Computed values

Q: What does GW (G0W0 from PBE) give for In2SeS [P-6m2] (remark: doubtful: differences from other cells or methods may come from unequal k-meshes, smearings or other settings)?
A: The calculated band-gap energy is 1.08 eV.

Task: estimate the RPBE result for Pb2HfTiO6 [P4mm] (at 10 GPa).
Answer: calculated band-gap energy 1.71 eV

Task: estimate the HSE06 hybrid DFT result for BaSrZrTiO6 [Pmm2] (-2.4% axial strain along [001] at fixed cross-section).
Answer: calculated band-gap energy 3.82 eV

Q: What does DFT-LDA give for WMoSe4 [Pmma] ((001) biaxial strain, ε = -0.5%)?
A: The calculated band-gap energy is 0.70 eV.
In the lab, Mo0.5W0.5Se2 (monolayer, P63/mmc) shows an optical gap of 1.57 eV (monolayer, 300 K, photoluminescence).